* RhCu<sub>2</sub> (I4/mmm), (001) slab, d<sub>slab</sub> = 10.9 Å: DFT-PBEsol specific surface energy 2.21 J m⁻²
* NbWSi<sub>4</sub> (C2/m), (100) slab, d<sub>slab</sub> = 16.1 Å: DFT-PBE calculated energy band gap 0.00 eV
* Ti5Al2C3 (R-3m), neutral C vacancy (site 1 of 2), 40-atom cell: DFT-r2SCAN D(E) averaged from about 0.4 eV below to about 0.4 eV above E<sub>F</sub> 0.373 states/eV per atom
* Bi2O2Se (I4/mmm), (101) surface, 11.2 Å film: DFT-PBEsol ionization potential (IP) 4.40 eV; vs experimental value: Bi2O2Se (I4/mmm): ionisation energy = 5.1 eV (n-type, valence band level)
* Rb<sub>4</sub>Pd<sub>3</sub>Ni<sub>3</sub>S<sub>8</sub> (C2), neutral Ni-on-Pd antisite (Ni<sub>Pd</sub>) (site 3 of 3), 36-atom cell, μ<sub>i</sub> = μ<sub>i</sub>(pure element): DFT-PBE E<sub>form</sub> 0.11 eV
* ScGe<sub>2</sub>SbTe<sub>5</sub> (P3m1): rVV10 E<sub>form</sub> -0.40 eV/atom
* HfTiNi<sub>2</sub>Sn<sub>2</sub> (Pmn2<sub>1</sub>): PET-OMat-S (machine-learned potential) G<sub>VRH</sub> 71.23 GPa, VRH Young's modulus 179.3 GPa, Poisson's ratio (Voigt–Reuss–Hill average) 0.259, polycrystalline longitudinal sound velocity 4.984 km/s, transverse elastic wave velocity in the polycrystal 2.844 km/s, elastic Debye temperature θ<sub>D</sub> 357.3 K
* SbGaSe<sub>2</sub>S, two-dimensional (2D) nanosheet: DFT-PBEsol length of lattice vector a 3.811 Å, mean nearest-neighbour distance 2.613 Å, distance between the outermost atomic planes 6.288 Å, average distance d<sub>avg</sub> from S to the 3 nearest atoms 2.634 Å
* ZrTe<sub>2</sub> (P-3m1), two-dimensional (2D) nanosheet, 3-layer stack: DFT (LDA) work function Φ 5.16 eV
* Ag<sub>3</sub>W (Fm-3m): DFT-r2SCAN (remark: doubtful: it includes the strain energy of another functional's geometry) E<sub>form</sub> 0.94 eV/atom
* PtNi<sub>2</sub> (P2<sub>1</sub>/m), (010) slab, d<sub>slab</sub> = 6.7 Å: MEAM (force field) specific surface energy 1.92 J m⁻²
* CoNi<sub>3</sub>Si<sub>8</sub> (Cmmm), neutral missing Ni atom (v<sub>Ni</sub>) (site 2 of 2), supercell size: 24 atoms: DFT-PBEsol average outward movement of the atoms coordinating the defect site -0.070 Å, maximum change in position of a host atom 0.161 Å
* Ba2TaSnO6 (P4/mmm), Bi substituting for Ta, 1 in 4: DFT-PBE D(E) averaged from about 0.4 eV below to about 0.4 eV above E<sub>F</sub> 0.055 states/eV per atom
* Ga<sub>3</sub>PAs<sub>2</sub> (P6<sub>3</sub>mc): DFT-r2SCAN (remark: doubtful: it includes the strain energy of another functional's geometry) E<sub>form</sub> -0.46 eV/atom
* rhombohedral Sb (R-3m): PET-MAD-S 1.6 (machine-learned potential) volume per atom 31.7 Å^3/atom; vs experimental value: volume = 29.96 Å³/atom (4 K, diffraction)
* YAlO3 (Pnma), (100) surface, 8.0 Å film: revPBE ionization potential (IP) 6.12 eV